Simulation summary

NaPrTe2 [R-3m]; DFT-PBE; formation energy per atom -1.3 eV atom⁻¹
Cu4ScO8 [I-4]; DFT-r2SCAN; formation energy per atom -1.0 eV atom⁻¹
Na3Mn4Te6 [C2/m]; DFT-r2SCAN; formation energy per atom -0.7 eV atom⁻¹
perovskite KMgF3 [Pm-3m]; DFT-r2SCAN; formation energy per atom -3.6 eV atom⁻¹
FeVO4 [I4/mmm]; r2SCAN+U; formation energy per atom -1.8 eV atom⁻¹ [measured: FeVO4 (P-1): formation enthalpy -277.72 kcal/mol (298 K)]
Cs2AgAsBr6 [P4mm]; r2SCAN+rVV10; formation energy per atom -1.1 eV atom⁻¹
Gd2OsGe [Amm2]; DFT-r2SCAN; formation energy per atom -0.5 eV atom⁻¹
VMoSeS3 [P3m1]; r2SCAN+rVV10; formation energy per atom -1.0 eV atom⁻¹
ZnSiO3 ilmenite; DFT-PBE; formation energy per atom -2.1 eV atom⁻¹ [measured: ZnSiO3 (phase not stated): formation enthalpy -1260 kJ/mol (298 K)]
PrBi2 [Cmce]; DFT-r2SCAN; formation energy per atom -0.8 eV atom⁻¹
Ba2TiVS6 [P-3m1]; DFT-r2SCAN; formation energy per atom -1.8 eV atom⁻¹
EuF2 [P4/nmm]; DFT-r2SCAN; formation energy per atom -4.0 eV atom⁻¹ [measured: EuF2 (Fm-3m): formation enthalpy -1188 kJ/mol (298 K, Knudsen effusion with gas dissociation energy)]
Cs2Pt3S4 [Fmmm]; HSEsol; formation energy per atom -0.9 eV atom⁻¹
NpZn2 [P6/mmm]; DFT-r2SCAN; formation energy per atom -0.3 eV atom⁻¹
P5N5Br10 [P1]; r2SCAN+rVV10; formation energy per atom -0.4 eV atom⁻¹
HfMnNi2 [Fm-3m]; DFT-r2SCAN; formation energy per atom -0.3 eV atom⁻¹
Cs4BiCl [P4/mmm]; r2SCAN+rVV10; formation energy per atom -1.1 eV atom⁻¹
Sc2Al3C3N [P6_3/mmc]; DFT-PBE; formation energy per atom -0.6 eV atom⁻¹
CuMnVO4 [Imma]; DFT-r2SCAN; formation energy per atom -2.0 eV atom⁻¹
Ce2Os6B [Fm-3m]; DFT-r2SCAN; formation energy per atom 0.0 eV atom⁻¹
Ce3InN [Pm-3m]; DFT-r2SCAN; formation energy per atom -1.0 eV atom⁻¹
WTe2Cl6 [P-1]; r2SCAN+U+rVV10; formation energy per atom -0.7 eV atom⁻¹
filled skutterudite NdOs4Sb12; DFT-r2SCAN; formation energy per atom -0.2 eV atom⁻¹
SrEuSiO4 [P-3m1]; r2SCAN+rVV10; formation energy per atom -3.2 eV atom⁻¹
Ta4Fe7Si6 [Im-3m]; DFT-PBE; formation energy per atom -0.5 eV atom⁻¹
cubic double perovskite Ba2MgWO6; DFT-r2SCAN; formation energy per atom -3.0 eV atom⁻¹
spinel CaCr2O4; DFT-r2SCAN; formation energy per atom -2.7 eV atom⁻¹ [measured: CaCr2O4 (Pnma): formation enthalpy -1830 kJ/mol (298 K, thermochemical tables)]
SbONCl8 [C2]; r2SCAN+D4; formation energy per atom -0.5 eV atom⁻¹
Hf6PtAs2 [P-62m]; DFT-r2SCAN; formation energy per atom -0.9 eV atom⁻¹
BiTe2O5Cl [P4/mmm]; r2SCAN+rVV10; formation energy per atom -1.1 eV atom⁻¹
KAg5Nb2O8 [P-4]; DFT-r2SCAN; formation energy per atom -1.4 eV atom⁻¹
Np2Tc3Si4 [P2_1/c]; DFT-r2SCAN; formation energy per atom -0.7 eV atom⁻¹